Calculated properties

orthorhombic Sn2CuIn2Pd3 (space group No. 25)
functional: DFT (PBEsol)
density of states within about 0.2 eV of the Fermi energy: 0.356 states/eV per atom

trigonal AlGaN2 (space group No. 156), biaxial ε_∥ = -1%, (0001) plane
functional: DFT (PBE)
directionally averaged hole effective mass (harmonic mean): 0.597 m_0

tetragonal PbPdLi2O4 (space group No. 119)
functional: DFT (PBE)
density of states within about 0.2 eV of the Fermi energy: 0.225 states/eV per atom

MnFeCo6 (space group Fm-3m), on the lattice of MnFePd6
functional: DFT (PBE)
density of states within about 0.2 eV of the Fermi energy: 1.489 states/eV per atom
spin polarization near the Fermi level: -75.81 %
largest on-site spin moment: 3.559 μ_B

Bi2SnTe4, atomically thin sheet, in the GeBi2Te4 lattice
functional: DFT (PBEsol)
frequency of the lowest Γ-point optical mode (negative values denote imaginary frequencies): 27.30 1/cm

PbSeO3, sheet
functional: DFT (PBEsol)
conduction-band effective mass: 1.05 m_0

LaNbO4 (space group P-4m2)
functional: DFT (PBEsol)
directionally averaged hole effective mass (harmonic mean): 8.442 m_0

tetragonal AlGaPSb (space group No. 119)
functional: optB88-vdW
remark: doubtful: it includes the strain energy of another functional's geometry
formation energy: -0.32 eV/atom

Hg5Se4Te (space group I-4m2)
functional: PET-OMAD-S (machine-learned potential)
C44: 18.27 GPa
ν_VRH: 0.380
longitudinal sound speed in the polycrystalline material: 2.822 km s⁻¹
polycrystalline transverse sound velocity: 1.243 km s⁻¹
θ_D from elastic constants: 134.5 K

2H-NbLiS2 (space group No. 194), -3.6% axial strain along [11-20] at fixed cross-section
functional: DFT (PBEsol)
frequency of the lowest Γ-point optical mode (negative values denote imaginary frequencies): 64.95 1/cm

tetragonal Pb2SSe (space group No. 123)
functional: revTPSS
volume: 28.0 Å³/atom

hexagonal ZnCa2O3 (space group No. 187)
functional: PBE0@PBE
calculated direct gap E_g,dir: 4.008 eV

hexagonal ZrHf (space group No. 187)
functional: rSCAN
density of states within about 0.2 eV of the Fermi energy: 0.759 states/eV per atom
average electron speed at the Fermi level: 3.866 10⁵ m/s

ferroelectric LiNbO3 (space group R3c), -2% uniaxial strain along [11-20]
functional: PET-MAD-S 1.6+D3(BJ) (machine-learned potential)
volume: 10.3 Å³/atom
observed: unstrained LiNbO3 (R3c): volume 10.63 Å³/atom (293 K, diffraction)

In3AlGa2As6 (space group P31m)
functional: vdW-DF-cx
remark: doubtful: so small a gap may close between the k-points
calculated band gap: 0.07 eV

rhombohedral Al2PAs (space group No. 160)
functional: r²SCAN+D4
directionally averaged hole effective mass (harmonic mean): 0.310 m_0